Computed values

compound; symmetry; case; method; remark; result; observed
Ge4 Si3 Sn1; No. 38; -3% (001) biaxial strain; GFN1-xTB (tight binding); without LO-TO splitting; top optical phonon 355 cm-1; -
NaNbS2; P63/mmc; +1.5% biaxial strain in the (10-10) plane; GGA-PBEsol; -; volume 18 Å³/atom; unstrained NaNbS2 (P63/mmc): volume 17.81 Å³/atom (diffraction)
TaTi3Si2Ge2; Pmmm; -; GGA-PBE; -; density of states within about 0.2 eV of the Fermi level 0.620 states/eV per atom; -
anti-Th3P4-type La4Sb3; -; uniaxial strain ∥ [111]: -2.4%, transverse dimensions constant; PW91; -; density of states within about 0.4 eV of the Fermi level 0.870 states/eV per atom; -
Mo1 S4 W1; -; freestanding sheet, +3.2% uniaxial strain along the shortest lattice vector, other dimensions fixed; revPBE; -; ionization energy 5.6 eV; -
Cr2 F1 H1; No. 115; 6 GPa; GGA-PBE; not the ground state; volume 9 Å³/atom; -
Mo1 S8 Ta1 W2; No. 25; -; DFT-LDA; -; density of states within about 0.4 eV of the Fermi level 0.272 states/eV per atom; -
Ga3 In1 S2 Se2; No. 156; uniaxial strain ε = +1% along [11-20]; PET-OMAD-S+D3(BJ) (machine-learned potential); -; "energy relative to the unstrained cell 0.501 meV/atom; uniaxial stress, positive in tension 0.747 GPa"; -